At the DFT (r2SCAN) level, trigonal ordered Cd$_{0.5}$Zn$_{0.5}$Te (P3m1) (under biaxial strain of +2% in the (0001) plane, other dimensions fixed) shows a mean electron effective mass of 0.10 electron masses.
According to PET-OMat-S (machine-learned potential), cubic indium zinc sulfide (Fd$\bar{3}$m) has a bulk modulus of 66 GPa.
According to DFT (PBE), monoclinic GeSi$_{2}$N$_{4}$ (P2$_{1}$/m) (under biaxial strain of +0.8% in the (001) plane) has a mean electron effective mass of 0.41 electron masses.
At the SevenNet-0 (machine-learned potential) level, hexagonal molybdenum monophosphide (under biaxial strain of +2% in the (0001) plane) shows a volume of 15 Å³ per atom. In the lab, unstrained MoP (P-6m2) shows a volume of 14.35 Å³/atom (diffraction).
According to PET-OMat-S (machine-learned potential), tetragonal Ta$_{5}$Ti$_{2}$Ru$_{7}$ (P4/mmm) (under biaxial strain of +0.75% in the (001) plane) has a volume of 16 Å³ per atom.
According to DFT (PBEsol), trigonal Pb$_{2}$MgSe$_{2}$Te (P$\bar{3}$m1) has a hole mass (harmonic mean over directions) of 0.220 m_e.
According to HSE03, TiMoS4 (P-6m2) has a calculated band gap of 0.0 eV.
At the PBE+rVV10L level, gallium monoarsenide shows a volume of 23 Å³ per atom. As measured, it has a volume of 22.59 Å³/atom (diffraction).
According to DFT (PBE), orthorhombic tungstic oxide (Pbca) ([001] axis strained uniaxially by -1%) (remark: doubtful) has a mean electron effective mass of 0.50 electron masses. In experiments on unstrained WO3 (P21/c), the electron mass is 0.9 m_e (298 K, approximate value).
According to DFT (PBEsol), monoclinic Fe$_{9}$CoPt$_{2}$ (P2/m) has a lattice constant a of 5.018 Å, a lattice constant b of 4.022 Å, a lattice constant c of 7.177 Å, a density of 10.92 g/cm³, a mean distance to the nearest neighbour of 2.463 Å and a β of the conventional cell of 92.42 °.
At the PBEsol+D3(BJ) level, orthorhombic silicon(IV) selenide (Ibam) (under biaxial strain of +3% in the (100) plane, other dimensions fixed) shows a hole mass (harmonic mean over directions) of 1.359 m_e.
According to PBEsol+D3(BJ), tetragonal CsLiSnN$_{2}$ (P$\bar{4}$m2) (under biaxial strain of +0.5% in the (001) plane) has a calculated smallest direct gap of 0.847 eV.
At the DFT (PBEsol) level, orthorhombic bismuthyl bromide (Pnma) (under biaxial strain of +2.25% in the (001) plane) shows a mean electron effective mass of 0.61 electron masses.
According to GW (G₀W₀@LDA), zinc-blende Si$_{0.5}$Ge$_{0.5}$ (under biaxial strain of +1% in the (001) plane) has a calculated band gap of 0.8 eV. Experimentally, Si0.5Ge0.5 (alloy, amorphous) has an optical gap of 1.45 eV (film, hydrogenated a-Si,Ge:H, about 50 at.% Ge, glow discharge, Tauc plot).
According to DFT (PBE), monoclinic Sr$_{4}$ScNbO$_{8}$ (C2/m) has a shortest distance from Sr to its first shell of neighbours of 2.399 Å and a longest distance from Sr to its first shell of neighbours of 3.002 Å.
According to PBE+U, cubic LuNiP (F$\bar{4}$3m) has a Poisson's ratio (Hill average) of 0.325, a longitudinal speed of sound in a polycrystal of 4.491 km/s, a transverse speed of sound in a polycrystal of 2.285 km/s and an elastic Debye temperature of 299.8 K.
According to DFT (LDA), monoclinic Se$_{3}$Cl$_{2}$ (P2$_{1}$/c) (remark: doubtful) has a mean electron effective mass of 1.02 electron masses.
At the DFT (r2SCAN) level, PbSi4CGe4 (Imm2) (+2% biaxial strain in the (001) plane) shows a lattice constant a of 3.854 Å, a lattice constant b of 3.993 Å, a lattice constant c of 27.36 Å, a density of 4.907 g/cm³, a mean distance to the nearest neighbour of 2.333 Å and a shortest distance from C to its first shell of neighbours of 2.103 Å.
According to DFT (r2SCAN), VHf2NbO8 (Cmm2) has a formation energy of -3.4 eV per atom.
At the SevenNet-0 (machine-learned potential) level, monoclinic ZrGe$_{2}$SiTe$_{8}$ (C2/m) (remark: doubtful: it relaxed to a cell whose proportions differ from the given one's by over 8%) shows a volume of 30 Å³ per atom.
According to DFT (PBE), half-Heusler MnPtSn (at 6 GPa) has a density of states within about 0.2 eV of the Fermi level of 0.607 states/eV per atom, a mean Fermi velocity of 5.120 10⁵ m/s, a spin polarisation near the Fermi level of -20.09 % and a largest spin moment on one atom of 3.592 μB. As measured, MnPtSn (cubic half-Heusler, F-43m) at ambient pressure has an ordered moment of 3.52 μB (for Mn, 2 K, powder neutron diffraction).
According to Stillinger-Weber (force field), orthorhombic ordered Zn$_{0.5}$Hg$_{0.5}$Se$_{0.25}$Te$_{0.75}$ (Pmm2) has a shear modulus (Hill average) of 17.92 GPa and a Young's modulus (Hill average) of 48.04 GPa.
According to PET-OMat-S (machine-learned potential), TiWN2 (R-3m) has a volume of 10 Å³ per atom.
At the PBE+D3(BJ) level, trigonal WSnS$_{3}$Se (P3m1) (under biaxial strain of +1% in the (0001) plane) shows a strain normal to the (0001) plane of -0.692 %.